First-principles data

GGA-PBEsol run on Mg4SSe2Te (space group P-4m2) finished: lowest optical phonon at the zone centre (negative if imaginary) = 47.22 cm⁻¹, mean electronic relative permittivity = 4.921, mean lattice thermal conductivity at 300 K = 6.923 W/(m K), lattice thermal conductivity across the c axis at 300 K = 8.201 W/(m K), lattice thermal conductivity along the c axis at 300 K = 4.368 W/(m K), mean lattice thermal conductivity at 300 K with a single isotope of each element = 7.190 W/(m K)
DFT-LDA run on ZrTiAg2Cu2In2 (space group P-4m2), on the lattice of ZrTiPd2Cu2In2 finished: theoretical band gap = 0.00 eV
DFT-LDA run on NbInO₄ (space group Cmmm, no. 65) (remark: doubtful: it includes the strain energy of another functional's geometry) finished: energy of formation = -2.55 eV per atom
PET-OMat-S (machine-learned potential) run on Mo3AlNi2 (space group P3m1) finished: energy of formation = 0.11 eV per atom
HSEsol run on Al2In2P3As (space group P3m1) finished: theoretical band gap = 2.07 eV
GFN1-xTB (tight binding) run on GeSi₇ (space group P3m1, no. 156) finished: volume = 22.3 Å³ per atom
SOGGA run on Ba2CN2BrI (space group Cm), at 1.5 GPa finished: theoretical band gap = 3.81 eV
DFT-LDA run on CuAgBa₂Te₂F₂ (space group P4̄m2, no. 115) finished: mean electron mass = 0.33 electron masses
r2SCAN meta-GGA run on InTa₃ (space group P4/mmm, no. 123), +2.4% strain along [001], no Poisson relaxation finished: mean distance to the nearest neighbour = 2.882 Å, shortest distance from In to its first shell of neighbours = 3.010 Å, longest distance from In to its first shell of neighbours = 3.432 Å
MS1 run on CaLi₄N₂ (space group R3̄m, no. 166) finished: volume = 12.1 Å³ per atom
GGA-PBEsol run on SrHfO3 (space group C2/m) finished: volume = 14.9 Å³ per atom
r2SCAN meta-GGA run on ZnMgO₂ (space group Cmmm, no. 65), (001) in-plane biaxial strain of -1.5% finished: mean lattice thermal conductivity at 300 K = 26.14 W/(m K), mean lattice thermal conductivity at 300 K with a single isotope of each element = 27.73 W/(m K)
GGA-PBEsol run on PtCoW (space group Imm2, no. 44), uniaxial [010] strain of -1% finished: volume = 13.5 Å³ per atom
Stillinger-Weber (force field) run on Zn₂HgCdSe₄ (space group P4̄2m, no. 111) finished: elastic constant C44 = 26.98 GPa, Poisson's ratio (Hill average) = 0.309, longitudinal speed of sound in a polycrystal = 3.856 km/s, transverse speed of sound in a polycrystal = 2.026 km/s, elastic Debye temperature = 230.0 K
GGA-PBEsol run on BaSbAuTe3 (space group P21/m) (remark: doubtful) finished: lattice constant c = 9.760 Å
r2SCAN meta-GGA run on Ru₃Ti₂P₂ (space group R3m, no. 160) finished: theoretical smallest direct gap = 1.046 eV
r2SCAN meta-GGA run on ZnBa₂O₃ (space group Immm, no. 71) finished: energy of formation = -2.16 eV per atom
r2SCAN meta-GGA run on L10 FeNi (space group P4/mmm, no. 123), (110) in-plane biaxial strain of +0.5% finished: net moment = 1.77 μB per atom [expt.: unstrained Fe0.5Ni0.5 (alloy, Fm-3m): saturation moment per atom 1.56 μB (single crystal, 300 K, disordered, volume magnetization)]
HSE06+D3(BJ) run on 4Hb-TaS₂ finished: volume = 17.8 Å³ per atom [expt.: TaS2 (Fmm2): volume 35.06 Å³/atom (diffraction)]
HSE06 hybrid DFT run on LiNbO3-type TiMgO₃, (101̄0) in-plane biaxial strain of +1% finished: theoretical smallest direct gap = 5.323 eV, energy relative to the unstrained cell = 1.777 meV/atom, mean in-plane stress, positive in tension = 3.124 GPa [expt.: unstrained TiMgO3 (geikielite, R-3): band gap 3.7 eV]
DFT-LDA run on Pt₃Re (space group I4/mmm, no. 139) finished: density of states within about 0.2 eV of the Fermi level = 0.637 states/eV per atom, mean Fermi velocity = 5.336 10⁵ m/s
PET-OMat-S (machine-learned potential) run on Mg2SeTe (space group R-3m), -0.5% uniaxial strain along [1-100] finished: lowest optical phonon at the zone centre (negative if imaginary) = 71.05 cm⁻¹, mean lattice thermal conductivity at 300 K = 2.218 W/(m K), lattice thermal conductivity across the c axis at 300 K = 2.125 W/(m K), lattice thermal conductivity along the c axis at 300 K = 2.402 W/(m K), mean lattice thermal conductivity at 300 K with a single isotope of each element = 2.240 W/(m K)
r2SCAN meta-GGA run on RhAgKRbH₆ (space group P3m1, no. 156) finished: volume = 15.7 Å³ per atom
AM05 run on PbPt₁₀Ge (space group P1̄, no. 2) (remark: doubtful: it includes the strain energy of another functional's geometry) finished: energy of formation = -0.04 eV per atom
r2SCAN meta-GGA run on ZnSr₂O₂Br₂ (space group C2/m, no. 12) finished: static permittivity = 10.8
TM run on CdCu₄Sc (space group F4̄3m, no. 216) finished: density of states within about 0.2 eV of the Fermi level = 0.503 states/eV per atom
GLLB-SC run on Bi2O2Se (space group I4/mmm), +3% shear strain between [001] and [110] finished: theoretical band gap = 1.66 eV
HSE06 hybrid DFT run on CuCoRuW (space group Pmmm, no. 47) (remark: doubtful: the cells may be in different spin or electronic states, so their differences needn't come from the stated change) finished: energy of formation = 0.37 eV per atom
PBEsol+DMFT run on Zn₄W₂Ti₅Sc (space group I4/mmm, no. 139) finished: theoretical band gap = 0.00 eV
GGA-PBEsol run on ZrWO₄ (space group Imm2, no. 44) finished: density = 4.729 g/cm³, mean distance to the nearest neighbour = 1.923 Å, lattice constant a = 3.966 Å, lattice constant b = 6.416 Å, lattice constant c = 9.358 Å, mean distance from the Zr site to its 5 nearest neighbours = 2.042 Å
r2SCAN meta-GGA run on InCuMg (space group I4mm, no. 107) finished: density = 6.224 g/cm³, mean distance to the nearest neighbour = 2.797 Å, lattice constant a = 3.532 Å, lattice constant c = 8.671 Å, mean distance from the Cu site to its 14 nearest neighbours = 3.062 Å
rVV10 run on AlAsSiSe (space group P3m1, no. 156), uniaxial [112̄0] strain of +1% finished: volume = 24.7 Å³ per atom